Benchmark for C11H8BrNO3 (P-1)

Volume. Calculations give 10.62 Å³/atom with r2SCAN+rVV10. Measurements give 11.15 Å³/atom (93 K, diffraction).